Calculated properties

compound  symmetry  case  theory  remark  result  measured
tetragonal CaMnAs  P4/nmm, #129  at 4.5 GPa  PET-OMat-S (machine-learned potential)  -  elastic stiffness coefficient c44 51.89 GPa; VRH Poisson's ratio 0.253; polycrystalline longitudinal sound velocity 5.452 km s⁻¹; transverse wave speed cT in a polycrystalline solid 3.133 km s⁻¹; Debye temperature (elastic) 395.3 K  -
cubic Hf3InN  Pm-3m, #221  -  DFT-PBEsol  -  computed band gap Eg 0.00 eV  -
rhombohedral ordered ScTe0.5S0.5  R-3m, #166  -  PET-OMat-S (machine-learned potential)  -  bulk modulus 79 GPa  -
tetragonal LaCr12  I4/mmm, #139  -  PET-OMat-S (machine-learned potential)  without LO-TO splitting  highest optical phonon frequency at Γ 346 cm⁻¹  -
trigonal TaRe2S4Se2  P3m1, #156  -  r²SCAN+D3(BJ)  -  DOS near EF (about ±0.2 eV) 0.668 states/eV per atom  -
monoclinic Cs2Ba2STe2  C2/m, #12  -  DFT-r2SCAN  -  orientationally averaged effective hole mass (harmonic average) 0.615 m_0  -
tetragonal WNbO4  I41md, #109  -  DFT-r2SCAN  -  DOS near EF (about ±0.4 eV) 0.320 states/eV per atom  -
orthorhombic ordered Mg0.5Zn0.5Ag2SiS4  Amm2, #38  -  SOGGA11  -  computed minimum vertical band gap 1.557 eV  -
monoclinic RhAgP2O8  C2/m, #12  +3% biaxial strain in the (001) plane  DFT-r2SCAN  -  length of lattice vector a 8.207 Å; lattice parameter b 5.364 Å; cell length c 6.777 Å; crystal density 4.474 g/cm3; average nearest-neighbour interatomic distance 1.619 Å; shortest O–neighbor distance in the first coordination shell 1.506 Å  -
hexagonal Zn3S2Se  P63mc, #186  at 4 GPa  GW (G0W0 from r²SCAN)  -  computed band gap Eg 3.26 eV  -
orthorhombic LaFeAl4  Pmma, #51  -  vdW-DF  -  DOS near EF (about ±0.4 eV) 0.591 states/eV per atom  -
trigonal Co4In3Ni3  P3m1, #156  on the lattice of Co4Pd3Ni3  DFT-HSE06  -  DOS near EF (about ±0.2 eV) 0.304 states/eV per atom; degree of spin polarisation around EF -25.58 %; largest local magnetic moment (spin contribution) 2.197 μ_B  -
AuIn2  Fm-3m  +1.5% uniaxial strain along [111]  r²SCAN+SOC  -  volume 23.5 Å³ per atom  unstrained AuIn2 (Fm-3m): volume = 22.91 Å³/atom (diffraction)
AlB2-type VB2  P6/mmm  -  DFT (LDA)  -  computed band gap Eg 0.00 eV  band gap = 0 eV (a metal, no gap)
rock-salt ZnO  -  -  DFT-PBEsol  -  VRH Poisson's ratio 0.336; polycrystalline longitudinal sound velocity 6.371 km s⁻¹; transverse wave speed cT in a polycrystalline solid 3.168 km s⁻¹; Debye temperature (elastic) 496.2 K  ZnO (P63mc): longitudinal speed of sound = 6350 m/s; ZnO (wurtzite, P63mc): Poisson's ratio = 0.353 (Voigt average from measured single-crystal stiffnesses), Debye temperature = 416 K (calorimetric, low-temperature limit); ZnO (zincite, P63mc): transverse speed of sound = 2.803 km/s (polycrystal, 298 K, 99% dense, ultrasonic interferometry)
tetragonal MnPd5As  P4/mmm, #123  -1% biaxial strain in the (001) plane  PET-OMat-S (machine-learned potential)  not the ground state  volume 15.8 Å³ per atom  -
tetragonal MnCo2In3  P4/mmm, #123  -  HISS  doubtful: it relaxed to a cell whose proportions differ from the given one's by over 8%  volume 18.8 Å³ per atom  -
trigonal ordered In0.5Al0.5P0.5Sb0.5  P3m1, #156  -  DFT-HSE06  -  computed minimum vertical band gap 0.757 eV; orientationally averaged effective hole mass (harmonic average) 0.224 m_0  -
D022 NbNi3  -  -1.5% biaxial strain in the (001) plane  AM05  -  DOS near EF (about ±0.2 eV) 0.411 states/eV per atom; mean Fermi speed 4.061 10⁵ m/s  -
2H-VTe2  -  -  HSE06+D3(BJ)  -  magnetic moment per atom 0.33 μ_B/atom  -
RbMgCuTe2  I-4m2  +1% uniaxial strain along [110]  OFR2  -  strain energy per atom 0.230 meV atom⁻¹; applied uniaxial stress (σ > 0 for tension) 0.264 GPa  -
monoclinic NbRu3O8  C2/m, #12  -1% biaxial strain in the (001) plane  DFT-r2SCAN  -  length of lattice vector a 9.119 Å; lattice parameter b 6.059 Å; cell length c 4.687 Å; crystal density 6.723 g/cm3; average nearest-neighbour interatomic distance 1.965 Å; shortest Nb–neighbor distance in the first coordination shell 1.982 Å  -
rhombohedral CaGa2GeO6  R-3, #148  -  MACE-MPA-0 (machine-learned potential)  -  bulk modulus 106 GPa  -
In3GaP2Sb2  Cm  -  PET-MAD-S 1.6+D3(BJ) (machine-learned potential)  -  E_form -0.24 eV atom⁻¹  -